Calculated properties

At the HSE06@PBE level, Ga2AlAs3 (I-4m2) (+2.4% biaxial strain in the (001) plane, other dimensions held) shows a computed band gap of 1.15 eV. According to mBJ, TiHfYKO6 (F-43m, #216) has a computed band gap of 3.27 eV. At the WC level, IrSbTe (Pmn21, #31) (keeping the IrAsTe lattice) (remark: doubtful: the gap is so narrow that the bands may be crossed or inverted) shows a computed band gap of 0.09 eV. According to rev-vdW-DF2, GaFePdHf (I-4m2, #119) has a computed band gap of 0.00 eV. At the HSE06+D3 level, SnHf2S2Se4 (P3m1, #156) (under 3 GPa pressure) shows a computed band gap of 0.91 eV. According to r²SCAN+rVV10, Y2Ag2Cd3 (C2/m) has a computed band gap of 0.00 eV. At the DFT-r2SCAN level, NbAlMo6 (P4/mmm) (+4.5% biaxial strain in the (001) plane, other dimensions held) shows a computed band gap of 0.00 eV. At the DFT-HSE06 level, CdBaNH (P63mc, #186) shows a computed band gap of 2.01 eV. According to DFT-r2SCAN, CO2 (Pbcn, #60) (-0.75% (100) biaxial strain) has a computed band gap of 7.24 eV. At the DFT (LDA) level, KS3 (C2, #5) shows a computed band gap of 1.66 eV. At the v2-sregTM level, La2NiCu (Amm2) (+4.5% shear strain between [100] and [001]) shows a computed band gap of 0.00 eV. According to PBEsol+DMFT, AuPd5 (Cmmm, #65) has a computed band gap of 0.00 eV. According to DFT-PBEsol, Rh4CuAl3 (Pmmm) (at 3 GPa) has a computed band gap of 0.00 eV. According to DFT-PBEsol, Pt4SiGe3 (Pm, #6) (+2% biaxial strain parallel to (100), zero out-of-plane strain) has a computed band gap of 0.00 eV. At the DFT-r2SCAN level, Cu4Pb4TeSSe4 (P-1, #2) (-2.4% (100) biaxial strain) shows a computed band gap of 0.00 eV. At the vdW-DF3-opt1 level, trirutile Ta2MgO6 shows a computed band gap of 2.96 eV. Measurements on Ta2MgO6 (P42/mnm) find a band gap of 4.28 eV (absorption edge in optical transmission). According to PBE0-1/3, CdAl4SbAs3Se (Pm) has a computed band gap of 2.82 eV. At the DFT-HSE06 level, B5AlN4P2 (R3, #146) (+1% biaxial strain parallel to (0001), zero out-of-plane strain) shows a computed band gap of 3.38 eV. According to evGW0@r²SCAN, Ca2HgO3 (P-3m1) has a computed band gap of 2.80 eV. At the DFT-r2SCAN level, Bi2BaO4 (Cmcm, #63) shows a computed band gap of 1.38 eV. At the DFT-HSE06 level, PbMgCs2P2 (P-4m2, #115) (keeping the Cs2MgCdP2 lattice) shows a computed band gap of 0.00 eV. At the DFT-PBEsol level, Ga3AsTe3 (R3m, #160) shows a computed band gap of 0.00 eV. At the DFT-HSE06 level, GaInZnSe3Te (P1, #1) ([100] axis strained uniaxially by -2.4%) shows a computed band gap of 1.94 eV. According to DFT (LDA), Pt3Zr2S5Se5 (P3m1, #156) has a computed band gap of 0.17 eV.